{"compound": "Mg4TeSSe2", "space_group": "P2/m", "method": "DFT-PBEsol", "calculated band gap [eV]": 0.84}
{"compound": "InN", "space_group": "F-43m", "observed": "InN (P63mc): volume = 15.39 Å³/atom (diffraction)", "method": "DFT-PBEsol", "volume [Å³/atom]": 15.4}
{"compound": "orthorhombic NiCoFe2 (001) surface", "space_group": "Cmcm", "system": "t_film = 6.1 Å", "method": "DFT-r2SCAN", "work function [eV]": 4.84}
{"compound": "hexagonal boron arsenide", "space_group": "P63/mmc", "system": "atomically thin sheet, 1-layer", "method": "rev-vdW-DF2", "mean distance to the nearest neighbour [Å]": 1.956, "height between the outermost atoms [Å]": 0.000, "lattice constant a [Å]": 3.388}
{"compound": "orthorhombic PtIrO4", "space_group": "Cmmm", "method": "DFT-PBE", "remark": "without LO-TO splitting", "top optical phonon [cm-1]": 721}
{"compound": "rhombohedral zinc silicon nitride", "space_group": "R3m", "system": "aluminum on the silicon site (Al_Si), site fraction 1/7", "method": "DFT-PBEsol", "remark": "doubtful", "net spin moment of the cell [μB]": 0.083, "largest spin moment on one atom [μB]": 0.012}
{"compound": "hcp indium (0001) surface", "system": "t_film = 13.2 Å", "observed": "In (I4/mmm): work function = 4.1 eV (approximate)", "method": "DFT-r2SCAN", "work function [eV]": 3.87}
{"compound": "orthorhombic gallium(II) sulfide", "space_group": "Pnnm", "observed": "GaS (P63/mmc): band gap = 2.5 eV", "method": "WC", "calculated band gap [eV]": 1.99}
{"compound": "orthorhombic InScN2", "space_group": "Pmn21", "system": "carbon on the nitrogen site (C_N) (next to 1 In and 3 Sc), site fraction 1/16", "method": "DFT-PBEsol", "net spin moment of the cell [μB]": 1, "largest spin moment on one atom [μB]": 0.465}
{"compound": "cubic Sn3ZrC4", "space_group": "P-43m", "method": "GLLB-SC", "hole mass (harmonic mean over directions) [m_e]": 0.774}
{"compound": "tetragonal Al3Rh", "space_group": "P4/mmm", "system": "nickel on the rhodium site (Ni_Rh), site fraction 1/8", "method": "DFT-r2SCAN", "remark": "doubtful: it includes the strain energy of another functional's geometry", "substitution energy [eV]": 0.81}
{"compound": "rhombohedral PbPTe3", "space_group": "R-3", "method": "rev-vdW-DF2", "remark": "doubtful", "mean electron mass [m_e]": 0.40}